DFT results

Crystal & Symmetry & Case & Method & Remark & Result & experimental value \\
\hline
TiO2-II & Pbcn & -1.5% uniaxial strain along [001] & DFT-LDA & - & V/N 9.9 A^3/atom & unstrained TiO2 (P42/mnm): volume 10.39 Å³/atom (diffraction) \\
β-tin-type InSb & I-4m2 & under biaxial strain of -1% in the (001) plane & PET-OMAD-S (machine-learned potential) & - & V/N 26.4 A^3/atom & unstrained InSb (F-43m): volume 33.98 Å³/atom (diffraction) \\
ordered FeS0.5Se0.5 & P-6m2 & - & MACE-MPA-0 (machine-learned potential) & - & min. optical phonon freq. at Γ (imag. as negative) -69.79 1/cm & - \\
In3P2As & I-4m2 & - & PBE+D4 & - & bulk modulus B 61 GPa & - \\
ordered ZnS0.5Se0.5 & P-4m2 & under biaxial strain of +1.5% in the (001) plane & Stillinger-Weber (force field) & - & min. optical phonon freq. at Γ (imag. as negative) 138.4 1/cm & - \\
BiTaSe4 & Cm & - & GGA-PBE & - & DOS near EF (about ±0.2 eV) 0.290 states/eV per atom & - \\
Si5GeN8 & Cc & -0.8% uniaxial strain along [100] & revPBE+D3(BJ) & - & computed band gap 4.49 eV & - \\
rocksalt LiF & - & - & GGA-PBE & - & V/N 8.4 A^3/atom & volume 8.17 Å³/atom (diffraction) \\
BaScO2I & Cmcm & - & SevenNet-0 (machine-learned potential) & - & E_f -2.77 eV per atom & - \\
CsRb2CoF5 & P4/mbm & - & r²SCAN & - & highest spin moment of any atom 2.700 μB & - \\
ZnSnSSe & P3m1 & - & GGA-PBEsol & without LO-TO splitting & highest phonon wavenumber at q = 0 (without LO–TO splitting) 328 1/cm & - \\
NaNCO & R3m & - & DFT-LDA & - & CBM effective mass 0.65 mₑ & - \\
ordered MnS0.5Te0.5 & Pm & - & r²SCAN+rVV10 & - & CBM effective mass 1.28 mₑ & - \\
ordered Zr0.25Ti0.75O2 & Immm & under biaxial strain of +1% in the (001) plane & r²SCAN & doubtful & CBM effective mass 1.08 mₑ & - \\
Zr3TiSe8 & P-43m & - & GGA-PBEsol & - & mass density 5.806 g/cc; mean nearest-neighbour (NN) spacing 2.598 Å; a-axis length 6.485 Å; average distance from the Se site to its first coordination shell 2.634 Å & - \\
rocksalt BaSe & - & - & r²SCAN & - & V/N 37.0 A^3/atom & volume 35.94 Å³/atom (diffraction) \\
Pr3AlC & Pm-3m & - & r²SCAN & doubtful: the cells may be in different spin or electronic states, so their differences needn't come from the stated change & DOS near EF (about ±0.2 eV) 2.143 states/eV per atom; electron spin polarization in an energy window around EF 73.73 %; highest spin moment of any atom 1.976 μB & - \\
Ga2AlP3 & Imm2 & +2.25% shear, axes [001] and [100] & GGA-PBE & - & total energy per atom referenced to zero strain 2.072 meV per atom; shearing stress 1.413 GPa & - \\
Zr2NbN3 & P-3m1 & - & GGA-PBE & - & a-axis length 3.212 Å; lattice constant c 7.824 Å; mass density 7.536 g/cc; mean nearest-neighbour (NN) spacing 2.258 Å & - \\
NbMo & Cmmm & - & r²SCAN & - & distance from Mo to its farthest first-shell neighbor 2.807 Å & - \\
ordered Ga0.5Al0.5P0.5As0.5 & Pmm2 & - & GGA-PBEsol & - & a-axis length 3.937 Å; b 3.938 Å; lattice constant c 16.65 Å; mass density 3.910 g/cc; mean nearest-neighbour (NN) spacing 2.399 Å; minimum distance from P to its nearest neighbors 2.380 Å & - \\
Sc4GaN5 & C2/m & on the lattice of Sc4InN5 & GGA-PBEsol & - & mean nearest-neighbour (NN) spacing 2.241 Å; avg. NN distance at the Ga site (6 neighbors) 2.239 Å & - \\
BiMnTe3 & C2/m & - & rev-vdW-DF2 & - & E_f -0.09 eV per atom & - \\
MnSb & P6_3/mmc & - & revTPSS & - & V/N 19.4 A^3/atom & volume 21.26 Å³/atom (diffraction) \\
TlGaSeTe & P4mm & - & r²SCAN & - & computed band gap 0.00 eV & - \\
Ag & Fm-3m & - & GGA-PBE & - & bulk modulus B 92 GPa & bulk modulus 100 GPa (fcc, commercial purity) \\
Cs3La3Si2I4 & Cc & under biaxial strain of +1% in the (001) plane & PET-MAD-S 1.6 (machine-learned potential) & - & V/N 44.6 A^3/atom & - \\
wurtzite SnC & P6_3mc & under biaxial strain of +1.5% in the (0001) plane & GGA-PBE & without LO-TO splitting & highest phonon wavenumber at q = 0 (without LO–TO splitting) 602 1/cm & - \\
RuPt & R-3m & +1% biaxial strain in the (0001) plane & r²SCAN & - & min. optical phonon freq. at Γ (imag. as negative) 116.6 1/cm & - \\
ordered In0.5Ga0.5AlO3 & R3 & - & GGA-PBEsol & - & hole eff. mass (directional harmonic avg.) 1.808 mₑ & - \\
Ru2MnO6 & R-3m & - & PBE+U & - & highest spin moment of any atom 4.660 μB & - \\
B4 MgO & - & +3.38% shear, axes [1-100] and [11-20] & GGA-PBEsol & - & total energy per atom referenced to zero strain 1.959 meV per atom; shearing stress 1.520 GPa & - \\